BaMgC$_{2}$O$_{6}$ (space group No. 148) was studied in HSE06, where its elastic Debye temperature equals 424.5 K.
the Pt-Ag compound Pt$_{3}$Ag$_{2}$ (space group No. 164) was studied in SevenNet-l3i5 (machine-learned potential), where its lowest optical phonon at the zone centre (negative if imaginary) equals 28.08 cm⁻¹.
TaIr (space group P4/mmm) was studied in HSEsol, where its theoretical band gap equals 0.00 eV.
Within MACE-MPA-0 (machine-learned potential), PbGe2 (space group C2/m) is found to have a volume of 28.9 Å³ per atom.
AlPO$_{4}$ (space group No. 4) (+2.4% biaxial strain parallel to (001)) was studied in HSE06 (remark: without LO-TO splitting), where its top optical phonon equals 1283 cm⁻¹.
ordered Hf$_{0.5}$Zr$_{2.5}$Rh$_{2}$Cu (space group No. 107) was studied in r²SCAN (remark: without LO-TO splitting), where its top optical phonon equals 209 cm⁻¹.
Within LAK, arsenopyrite-type FeAsTe is found to have an energy of formation of 0.14 eV per atom.
Within r²SCAN, InGaAlBP$_{4}$ (space group No. 82) is found to have a density of 3.778 g/cm³, a mean distance to the nearest neighbour of 2.177 Å, a lattice constant a of 5.352 Å, a lattice constant c of 10.62 Å, a mean distance from Ga to its 4 nearest neighbours of 2.349 Å and a mean distance from In to its 4 nearest neighbours of 2.502 Å.
Within rev-vdW-DF2, Na$_{2}$GeBr$_{2}$Cl$_{2}$ (space group No. 65) (+2% [010] uniaxial strain) is found to have a theoretical smallest direct gap of 2.980 eV.
AgIn$_{5}$S$_{4}$Se$_{4}$ (space group No. 111) was studied in GGA-PBEsol, where its lowest optical phonon at the zone centre (negative if imaginary) equals 34.48 cm⁻¹, its mean lattice thermal conductivity at 300 K equals 2.328 W/(m K), its lattice thermal conductivity across the c axis at 300 K equals 2.796 W/(m K), its lattice thermal conductivity along the c axis at 300 K equals 1.392 W/(m K) and its mean lattice thermal conductivity at 300 K with a single isotope of each element equals 2.342 W/(m K).
Within HSE06, ordered SiZr$_{0.5}$Ti$_{0.5}$O$_{4}$ (space group No. 35) is found to have a density of 4.678 g/cm³, a mean distance to the nearest neighbour of 1.813 Å, a lattice constant a of 6.176 Å, a lattice constant b of 6.344 Å, a lattice constant c of 5.858 Å and a mean distance from the Si site to its 6 nearest neighbours of 1.811 Å.
Within r²SCAN, ordered NbAs$_{0.25}$P$_{0.75}$ (space group No. 8) is found to have a density of states within about 0.4 eV of the Fermi level of 0.239 states/eV per atom.
ordered AlP$_{0.4}$Sb$_{0.6}$ (space group No. 5) was studied in GGA-PBEsol (remark: doubtful), where its mean electronic relative permittivity equals 10.86 and its long-wavelength refractive index (mean over directions) equals 3.295.
ordered Cd$_{2}$Sn$_{0.5}$Ge$_{0.5}$O$_{4}$ (space group No. 12) was studied in GGA-PBEsol (remark: doubtful: the gap is so narrow that the bands may be inverted), where its hole mass (harmonic mean over directions) equals 1.489 m_e.
Within r²SCAN, LiAgPbSnS$_{2}$Se$_{2}$ (space group No. 1) is found to have a volume of 25.3 Å³ per atom.
ordered CdS$_{0.5}$Se$_{0.5}$ (space group No. 122) was studied in GGA-PBEsol, where its energy of formation equals -0.60 eV per atom.
Within vdW-DF2, Heusler TiCu$_{2}$Al (+1.5% [110] uniaxial strain) (remark: without LO-TO splitting) is found to have a top optical phonon of 254 cm⁻¹.
Within HSE12s, the cesium lithium scandium chloride Cs$_{2}$LiScCl$_{6}$ (space group No. 225) (at a pressure of 1 GPa) is found to have a theoretical band gap of 5.68 eV.
Li2SnGeSe3S (space group Cm) was studied in HSE06, where its highest zone-centre vibration of the computed cell equals 366.0 cm⁻¹.
VMoSi$_{2}$C$_{4}$ (space group No. 156) (at a pressure of 4 GPa) was studied in GGA-PBEsol, where its lowest optical phonon at the zone centre (negative if imaginary) equals 77.94 cm⁻¹.
Within r2SCAN+D3(BJ)-ATM, the cesium palladium fluoride Cs$_{2}$PdF$_{6}$ (space group No. 164) is found to have a volume of 18.2 Å³ per atom. As measured, Cs2PdF6 (Fm-3m) has a volume of 20.25 Å³/atom (diffraction).
Sr$_{2}$NCl (space group No. 194) was studied in GGA-PBEsol, where its volume equals 22.5 Å³ per atom. In experiments on Sr2NCl (R-3m), the volume is 22.81 Å³/atom (diffraction).
Within r2SCAN+SOC, ordered WTiS$_{3.5}$Se$_{0.5}$ (space group No. 156) (+3% biaxial strain parallel to (0001)) is found to have a density of states within about 0.4 eV of the Fermi level of 0.307 states/eV per atom.
Cu2ZnGeSeSTe2 (space group Cm) was studied in r2SCAN+D3(BJ)-ATM, where its energy of formation equals -0.32 eV per atom.